{"compound": "Sr3Ga2SnSi", "space_group": "Imm2", "system": "[001], [100] shear strain component = +1.5%", "method": "PBEsol", "remark": "without LO-TO splitting", "top zone-centre optical mode [cm-1]": 275}
{"compound": "NaScSe2", "space_group": "I-42d", "method": "PBEsol", "remark": "without LO-TO splitting", "top zone-centre optical mode [cm-1]": 289}
{"compound": "Sr2SCl2", "space_group": "P-3m1", "method": "HSE06+D3(BJ)", "remark": "without LO-TO splitting", "top zone-centre optical mode [cm-1]": 231}
{"compound": "RbNaCdSnCl6", "space_group": "R3", "method": "PBEsol", "remark": "without LO-TO splitting", "top zone-centre optical mode [cm-1]": 254}
{"compound": "Nb3VMo4", "space_group": "P4/mmm", "method": "PBEsol", "remark": "without LO-TO splitting", "top zone-centre optical mode [cm-1]": 305}
{"compound": "CaO", "space_group": "P42/mnm", "method": "PBEsol", "remark": "without LO-TO splitting", "top zone-centre optical mode [cm-1]": 487, "experimental value": "CaO (Fm-3m): highest zone-centre phonon = 295 cm⁻¹ (infrared dielectric response)"}
{"compound": "InGa3As2Sb2", "space_group": "Amm2", "system": "at 6 GPa", "method": "PBEsol", "remark": "without LO-TO splitting", "top zone-centre optical mode [cm-1]": 262}
{"compound": "TaNbSiGe", "space_group": "Pmm2", "method": "HSE03", "remark": "without LO-TO splitting", "top zone-centre optical mode [cm-1]": 372}